M'-YTaO4 (P2/c), +3.6% shear strain between [010] and [001] | DD-r2SCANH | calculated minimum direct band gap 7.002 eV [measured: unstrained YTaO4 (C2/c): optical gap = 5.0 eV (single crystal, absorption edge from Tauc plots of polarized transmittance)]